PET-OMat-S (machine-learned potential) predicts that monoclinic Pt₂Ni₂GeSi₃ (#6) has a cell volume per atom of 14.1 Å³/atom.

GGA-PBE predicts that orthorhombic Y₅Fe₂Co₃Ga (#63) has a cell volume per atom of 19.7 Å³/atom.

GGA-PBE predicts that tetragonal EuRu₂GaAs (#107) (+1.5% biaxial strain in the (001) plane) (remark: doubtful) has a N(E) within ~0.2 eV of EF of 1.145 states/eV per atom and a degree of spin polarisation around EF of 59.94 %.

GFN1-xTB (tight binding) gives cubic HfTi₃N₄ (#221) a compression modulus of 221 GPa.

LAK gives Ag3In3Bi2 (Pmm2) (at 4 GPa) a calculated VBM–CBM gap of 0.00 eV.

GGA-PBE predicts that monoclinic MgCuZn₂O₄ (#8) has a formation energy per atom of -1.45 eV per atom.

LDA gives orthorhombic MoFe₂B₄ (#71) (-1.5% uniaxial strain along [010], other dimensions held) a N(E) within ~0.2 eV of EF of 0.599 states/eV per atom, a degree of spin polarisation around EF of -57.61 % and a maximum site-projected spin moment of 0.652 μB.

In experiments on unstrained MgS (Fm-3m), the highest zone-centre phonon is 240 cm⁻¹ (infrared spectroscopy). PBE+D3(BJ) gives B3 MgS (+1.5% uniaxial strain along [111]) (remark: without LO-TO splitting) a maximum zone-center phonon frequency (no LO-TO splitting) of 340 1/cm.

GGA-PBE gives MgInAlO4 (Imma) a cell volume per atom of 11.5 Å³/atom.

MACE-MPA-0+D3(BJ) (machine-learned potential) predicts that trigonal Sc₂InGaO₆ (#164) has a compression modulus of 155 GPa.

PW91 gives trigonal Al₃P₂As (#156) (-2.4% biaxial strain in the (0001) plane) a strain energy per atom of 14.15 meV/atom and a half-trace of the in-plane stress tensor (compression negative) of -4.493 GPa.

MACE-MPA-0 (machine-learned potential) predicts that trigonal LaLuO₃ (#156) (+0.75% biaxial strain in the (0001) plane) has a strain energy per atom of 1.220 meV/atom and a half-trace of the in-plane stress tensor (compression negative) of 1.755 GPa.

rev-vdW-DF2 gives monoclinic ZrWMo₂Se₂Te₆ (#6) (at 8 GPa) a longest center-to-vertex distance in the W coordination polyhedron of 2.812 Å and a relative volume change of -12.91 %.

PET-OMat-S (machine-learned potential) predicts that tetragonal SnPbSi₁₄ (#111) (remark: without LO-TO splitting) has a maximum zone-center phonon frequency (no LO-TO splitting) of 470 1/cm.

Experimentally, FeF2 (P42/mnm) has an ordered moment of 4.05 μB (for Fe, at a low temperature). GGA-PBE gives rutile-type FeF₂ a maximum site-projected spin moment of 3.285 μB.

PET-MAD-S 1.6 (machine-learned potential) gives trigonal Zr₂Pt₃Se₁₀ (#164) (remark: doubtful: it includes the strain energy of another functional's geometry) a formation energy per atom of -0.88 eV per atom.

GGA-PBEsol gives rhombohedral In₂CS (#166) a formation energy per atom of 0.38 eV per atom.

PET-MAD-S 1.6 (machine-learned potential) gives rhombohedral AgInCl₂ (#166) a Hill shear modulus of 4.74 GPa, a Young's modulus E in the Hill approximation of 13.57 GPa, an elastic stiffness coefficient c11 of 35.68 GPa, an elastic stiffness coefficient c12 of 28.49 GPa, an elastic stiffness coefficient c13 of 31.42 GPa and an elastic stiffness coefficient c33 of 44.42 GPa.

GGA-PBEsol predicts that orthorhombic Ag₅NS₄Cl₂ (#38) has a formation energy per atom of 0.02 eV per atom.

rigid-ion Morse (force field) predicts that orthorhombic SnSiO₄ (#44) has a compression modulus of 84 GPa.

GGA-PBE predicts that LaGdO2S (P3m1) (+3% uniaxial strain along [11-20]) has a net spin moment of 1.40 μB/atom.

GGA-PBE predicts that TaSiGe2 (P-4m2) has a mass density of 6.120 g cm⁻³, a mean nearest-neighbour distance of 2.476 Å, a length of lattice vector a of 3.962 Å, a length of lattice vector c of 6.123 Å and a mean distance d_avg of the 4 nearest atoms from the Ta site of 2.561 Å.

GGA-PBE gives tetragonal BaSrHf₂O₆ (#123) (+1% uniaxial strain along [001]) a strain energy per atom of 1.196 meV/atom and a uniaxial tensile stress (negative in compression) of 2.815 GPa.

Measurements on TiN (Fm-3m) find a volume of 9.51 Å³/atom (diffraction). GGA-PBE predicts that δ-TiN has a cell volume per atom of 9.6 Å³/atom.

Experimentally, InGaP2 (partially ordered, R3m) has an electron mass of 0.08 m_e (film, from linear shift of interface free-electron to acceptor line in GaAs/InGaP2 heterostructure, magneto-photoluminescence). GGA-PBEsol predicts that CuPt-type InGaP₂ (+0.75% biaxial strain in the (0001) plane) has an average electron effective mass of 0.05 m0.

GGA-PBE gives tetragonal Cu₂InGaSe₄ (#82) (-2% biaxial strain in the (001) plane) a cell volume per atom of 23.7 Å³/atom.

GGA-PBEsol gives cubic CdZnGa₄O₈ (#216) (-1.2% biaxial strain in the (110) plane) a cell volume per atom of 10.8 Å³/atom.

SevenNet-l3i5 (machine-learned potential) gives TaNbVN3 (P3m1) a compression modulus of 209 GPa.

PBE+D3(BJ) predicts that orthorhombic Ga₂B₂N₃P (#25) (at 2 GPa) has a length of lattice vector a of 2.647 Å, a b lattice parameter of 2.866 Å, a length of lattice vector c of 11.33 Å, a mass density of 4.522 g cm⁻³, a mean nearest-neighbour distance of 1.742 Å and a shortest Ga–neighbor distance in the first coordination shell of 1.849 Å.

PET-OMat-S (machine-learned potential) gives orthorhombic Li₂NiAs₂ (#63) a softest optical mode frequency at q = 0 (negative if unstable) of 107.3 1/cm.

GGA-PBEsol gives WMoCSi (P3m1) a cell volume per atom of 12.4 Å³/atom.

r²SCAN+rVV10 gives orthorhombic K₂LiVS₄ (#70) (-2% biaxial strain in the (001) plane) an average electron effective mass of 1.63 m0.